First-principles data

Within DFT-LDA, Hf7C2N5 (I4/mmm, No. 139) is found to have a density of states within about 0.4 eV of the Fermi level of 0.243 states/eV per atom.
Within DFT-LDA, the (10-10) face of titanium zinc nitride (Ti3ZnN) (P6_3/mmc, No. 194) (4.9 Å film) is found to have a work function of 4.27 eV.
Within DFT (PBEsol), the (001) surface of TlPO3 (P21/c) (6.0 Å film) is found to have a surface energy of 0.15 J/m2.
Within DFT-LDA, a neutral vacancy on the Ir sublattice (VIr) in barium iridium manganese oxide (Ba2IrMnO6) (Fm-3m, No. 225) (40-atom cell, from the pure elements) (remark: doubtful: it includes the strain energy of another functional's geometry) is found to have a formation energy of 2.44 eV.
Within DD-RSH-CAM, Au substituting for Hf in cotunnite HfO2 (Pnma) (1 in 8) (remark: doubtful) is found to have a calculated widest gap near the Fermi level of 2.682 eV. Experimentally, undoped HfO2 (P21/c) has a band gap of 5.9 eV.
Ga substituting for In in delafossite AgInO2 (R-3m) (1 in 7) was studied in r²SCAN+D3(BJ)-ATM, where its calculated widest gap near the Fermi level equals 0.771 eV and its calculated gap between filled and empty levels equals 0.771 eV. When undoped AgInO2 (R-3m) is measured, the band gap is 2.0 eV.
Zn substituting for Co in AgCoF4 (Cmmm) (1 in 4) was studied in PBEsol+DMFT (remark: not the ground state; doubtful: the run may have ended in a false, metastable or unconverged electronic or spin state), where its largest lasting moment of a d shell in the paramagnet equals 2.851 μB and its largest instantaneous moment of a d shell equals 2.877 μB.
full-Heusler ZrNi2Sn was studied in r2SCAN meta-GGA, where its density of states within about 0.2 eV of the Fermi level equals 0.543 states/eV per atom and its mean Fermi velocity equals 3.870 10⁵ m/s.